Calculated properties

According to PBEsol, TiGeSi2O8 in Immm (-1% biaxial strain in the (100) plane) has a volume of 9 Å³ per atom.
At the PBE level, In3Al2Sb5 in I-4m2 shows a calculated smallest direct gap of 0.304 eV.
According to rVV10, ordered Sn0.5Ge0.5S in Pmn21 has an energy of formation of -0.5 eV per atom.
According to PBEsol, ZrHfNi4Si4 in Cmmm (uniaxial [010] strain of +1%) has a longest distance from Zr to its first shell of neighbours of 3.056 Å and a mean transverse strain of -0.379 %.
According to MACE-MPA-0 (machine-learned potential), CaCo2O4 in Cmcm (-1.5% biaxial strain in the (001) plane) has an energy relative to the unstrained cell of 2.419 meV/atom and a mean in-plane stress, positive in tension of -2.396 GPa.
At the PBEsol level, Th3Si2 in P4/mbm (biaxially strained by -1% in the (100) plane) shows a density of states within about 0.2 eV of the Fermi level of 0.781 states/eV per atom, an energy relative to the unstrained cell of 2.751 meV/atom and a mean in-plane stress, positive in tension of -1.897 GPa.
At the LAK level, ZrTiAs2 in P-6m2 (P-6m2 order with 27% unlike pairs) shows a density of states within about 0.4 eV of the Fermi level of 0.395 states/eV per atom.
At the PET-OMAD-S (machine-learned potential) level, cubic PbCsBr3 (uniaxial [110] strain of +1.5%) shows a volume of 41 Å³ per atom. When unstrained PbCsBr3 (Pm-3m) is measured, the volume is 40.45 Å³/atom (diffraction).
At the MACE-MPA-0 (machine-learned potential) level, Mg3ZnO4 in Cmmm (-1.2% biaxial strain in the (001) plane) shows a volume of 10 Å³ per atom.
At the SevenNet-l3i5+D3(BJ) (machine-learned potential) level, In2Cu2Se3S in C2 (uniaxial [010] strain of +1.6%, laterally clamped) shows an energy relative to the unstrained cell of 1.454 meV/atom and a uniaxial stress, positive in tension of 1.218 GPa.
According to PBEsol, MnCo7 in P4/mmm (-1.2% biaxial strain in the (001) plane) has a lattice constant a of 3.426 Å, a lattice constant c of 7.015 Å, a density of 9.425 g/cm³, a mean distance to the nearest neighbour of 2.423 Å, a shortest distance from Co to its first shell of neighbours of 2.423 Å and a longest distance from Co to its first shell of neighbours of 2.453 Å.
At the PBEsol level, ordered PtGe0.5Si0.5 in Pmc21 shows a volume of 16 Å³ per atom.
At the PBE level, D022 Al3Ti in I4/mmm shows an elastic Debye temperature of 663.8 K. Experimentally, it has a Debye temperature of 681 K (single crystal, 295 K, from elastic constants, ultrasonic velocities).
According to r²SCAN, ordered Sn0.75Si0.25C in P-43m has a calculated smallest direct gap of 2.014 eV.
At the r²SCAN level, Sn2GeP4 in P21/m shows a mean distance from the P site to its 3 nearest neighbours of 2.474 Å.
According to LDA, Ba2CdTeS6 in I4/m (at 1.5 GPa) has a calculated band gap of 0.0 eV.